- GaB2N2As (space group Cm), -1.2% biaxial strain in the (001) plane: DFT-LDA lattice constant a 9.658 Å, unit cell dimension b 2.983 Å, c-axis length 4.418 Å, density 5.564 g cm⁻³, mean nearest-neighbour distance 1.699 Å, minimum first-shell distance around N 1.547 Å
- cubic CoSe2 (space group Pa-3), -1% uniaxial strain along [111]: GGA-PBEsol lattice constant a 5.727 Å, density 7.668 g cm⁻³, mean nearest-neighbour distance 2.362 Å, minimum first-shell distance around Se 2.358 Å, maximum distance from Se to its first-shell neighbors 2.567 Å, average lateral strain 0.283 % [measured: unstrained CoSe2 (cP12, Pa-3): a = 5.86 Å; unstrained CoSe2 (trogtalite, Pa-3): density 7.12 g/cm³ (calculated from X-ray cell)]
- In3GaSe3S (space group P3m1), +3% biaxial strain in the (0001) plane: PBE+D3(BJ) lattice constant a 4.047 Å, c-axis length 15.92 Å, density 5.025 g cm⁻³, mean nearest-neighbour distance 2.614 Å, minimum first-shell distance around In 2.572 Å, maximum distance from In to its first-shell neighbors 2.794 Å
- CrB-type YbSi: r²SCAN (remark: doubtful) lattice constant a 4.340 Å, c-axis length 3.827 Å, mean nearest-neighbour distance 2.709 Å [measured: a = 4.19, c = 3.77 Å (on the paper's own axes)]
- PdSe2 (space group Pa-3): r2SCAN+rVV10 lattice constant a 6.212 Å, density 7.326 g cm⁻³, mean nearest-neighbour distance 2.468 Å, minimum first-shell distance around Se 2.399 Å, maximum distance from Se to its first-shell neighbors 2.604 Å [measured: PdSe2 (distorted pyrite-type orthorhombic, Pbca): density 6.77 g/cm³]
- L10 MnPt: GGA-PBEsol (remark: doubtful: the run may have ended in a false, metastable or unconverged electronic or spin state) lattice constant a 2.742 Å, c-axis length 3.696 Å, density 14.94 g cm⁻³, mean nearest-neighbour distance 2.679 Å [measured: a = 2.827 Å (β1, primitive tetragonal, 50 at.% Pt, c/a = 1.298, X-ray diffraction)]
- rhombohedral WIn6O12 (space group No. 148): GGA-PBEsol lattice constant a 9.529 Å, c-axis length 8.959 Å, density 7.528 g cm⁻³, mean nearest-neighbour distance 2.025 Å [measured: a = 9.472, c = 8.939 Å (diffraction)]
- BiSbTe3, 2D slab: GGA-PBEsol lattice constant a 4.288 Å, unit cell dimension b 7.449 Å, mean nearest-neighbour distance 3.024 Å, thickness d from the bottommost to the topmost atom 7.467 Å, minimum first-shell distance around Bi 3.042 Å, maximum distance from Bi to its first-shell neighbors 3.207 Å